DFT results

According to r2SCAN+rVV10, CuTiSbS4 (#11) has a volume of 21.0 Å³/atom.

At the r2SCAN+rVV10 level, Cu2MnHfS4 (Pc) shows a volume of 17.8 Å³/atom.

According to r2SCAN meta-GGA, Mn3InAl5 (#129) has a volume of 15.5 Å³/atom.

At the HSEsol level, Tl2Nb3Br9 (#12) shows a volume of 29.1 Å³/atom. Experiment gives it a volume of 28.82 Å³/atom (diffraction).

At the r2SCAN+rVV10 level, MgW2CoP4 (#194) shows a volume of 14.5 Å³/atom.

According to r2SCAN+U, NiPdCl4 (P2/m) has a volume of 22.2 Å³/atom.

At the r2SCAN meta-GGA level, Co2Be (#62) shows a volume of 9.8 Å³/atom.

According to r2SCAN meta-GGA, Y6CrTe2 (P-62m) has a volume of 28.2 Å³/atom.

At the r2SCAN+rVV10 level, Co3In3P4 (#225) shows a volume of 16.1 Å³/atom.

At the r2SCAN+rVV10 level, Mg3SnP2Se2 (#123) shows a volume of 20.3 Å³/atom.

At the r2SCAN meta-GGA level, MnCuGe (#216) shows a volume of 15.7 Å³/atom.

According to r2SCAN+U, InTiIrO5 (#9) has a volume of 11.5 Å³/atom.

According to r2SCAN+rVV10, CoCu2GeAs3 (#12) has a volume of 15.7 Å³/atom.

According to r2SCAN meta-GGA, KCo4O8 (#87) has a volume of 9.7 Å³/atom.

At the r2SCAN meta-GGA level, Ga5Ge2 (Pnma) (no spin) shows a volume of 24.3 Å³/atom.

According to r2SCAN+U, MnMoF5 (#15) has a volume of 14.5 Å³/atom.

At the r2SCAN meta-GGA level, Ga2HfTaN5 (#33) shows a volume of 11.5 Å³/atom.

At the BEEF-vdW level, Ti2W3Ni (P4/mmm) shows a volume of 15.4 Å³/atom.

At the r2SCAN+rVV10 level, YRhOsS5 (#12) shows a volume of 17.7 Å³/atom.

According to r2SCAN+rVV10, Al3PS6 (#157) has a volume of 21.6 Å³/atom.

According to r2SCAN+rVV10, CrSeBr (#216) has a volume of 23.5 Å³/atom.

At the r2SCAN meta-GGA level, Ba3SrCu2Se4 (P1) shows a volume of 30.4 Å³/atom.

At the r2SCAN+U+rVV10 level, ZnNiSb2O5 (#1) shows a volume of 14.5 Å³/atom.

At the r2SCAN+U+rVV10 level, FeO(OH)·H2O (#1) shows a volume of 7.9 Å³/atom.

At the r2SCAN meta-GGA level, ZnAl2SiN4 (P21) (no spin) shows a volume of 10.3 Å³/atom.

At the r2SCAN meta-GGA level, Hf6V2Ge (#140) shows a volume of 19.9 Å³/atom.

At the r2SCAN meta-GGA level, NiPd2Zn (P4/mmm) shows a volume of 13.4 Å³/atom.

According to r2SCAN meta-GGA, Al2WN4 (#194) has a volume of 10.1 Å³/atom.

According to r2SCAN meta-GGA, Cu4HfO4 (#88) has a volume of 12.0 Å³/atom.

At the r2SCAN meta-GGA level, PtGeO3 (P-1) shows a volume of 10.5 Å³/atom.

According to r2SCANh, Sc(BH4)3 (Fm-3c) has a volume of 8.8 Å³/atom.

According to r2SCAN meta-GGA, CaTi2Te5 (C2/m) has a volume of 29.5 Å³/atom.